Computed values

With GGA-PBE, we obtain for ordered Zr0.75Ti0.25N (R-3m, no. 166) a cell volume per atom of 11.5 Å³ per atom.

With MACE-MPA-0 (machine-learned potential), we obtain for Ba2SrTi3O9 (Amm2) a cell volume per atom of 13.1 Å³ per atom.

With MACE-MPA-0 (machine-learned potential), we obtain for NiFe2 (P-3m1, no. 164) a cell volume per atom of 11.7 Å³ per atom.

With GGA-PBE, we obtain for ordered SnS0.8Se0.2 (Immm, no. 71) (under biaxial strain of +2% in the (001) plane) a cell volume per atom of 26.2 Å³ per atom.

Calculations on RuSi (F-43m) with GGA-PBEsol yield a cell volume per atom of 18.2 Å³ per atom.

Calculations on TaNb2N3 (Immm, no. 71) with GGA-PBE yield a cell volume per atom of 11.0 Å³ per atom.

With GFN1-xTB (tight binding), we obtain for ordered MoS1.75Se0.25 (Cm, no. 8) (remark: doubtful: it relaxed to a cell whose proportions differ from the given one's by over 8%) a cell volume per atom of 18.2 Å³ per atom.

When unstrained Ti2N (I41/amd) is measured, the volume is 12.58 Å³/atom (diffraction). With GFN1-xTB (tight binding), we obtain for delta′-Ti2N (under biaxial strain of -1.5% in the (100) plane) a cell volume per atom of 12.1 Å³ per atom.

In the lab, CaCl2 (Pnnm) shows a volume of 28.09 Å³/atom (diffraction). With DFT-LDA, we obtain for CaCl2 (R-3m, no. 166) (remark: doubtful: it relaxed to a cell whose proportions differ from the given one's by over 8%) a cell volume per atom of 24.8 Å³ per atom.

Calculations on ordered Mg0.25Zn0.75O (Pc, no. 7) with PET-OMat-S (machine-learned potential) yield a cell volume per atom of 12.4 Å³ per atom.

Calculations on NiZnSn8 (C222) (+1.5% biaxial strain in the (100) plane) with GGA-PBE yield a cell volume per atom of 25.3 Å³ per atom.

Calculations on Pd3Co3Si2 (Pmmm, no. 47) with BLYP yield a cell volume per atom of 13.5 Å³ per atom.

With rev-vdW-DF2, we obtain for Hf2S3Se (Imm2) a cell volume per atom of 22.7 Å³ per atom.

With GGA-PBEsol, we obtain for BiVSe4 (P21/m, no. 11) (input structure in space group P21/m) a cell volume per atom of 28.3 Å³ per atom.

With r²SCAN, we obtain for Nb3WO8 (Cmmm) a cell volume per atom of 11.6 Å³ per atom.

With SevenNet-0 (machine-learned potential), we obtain for TiMnO4 (Cmmm) a cell volume per atom of 10.2 Å³ per atom.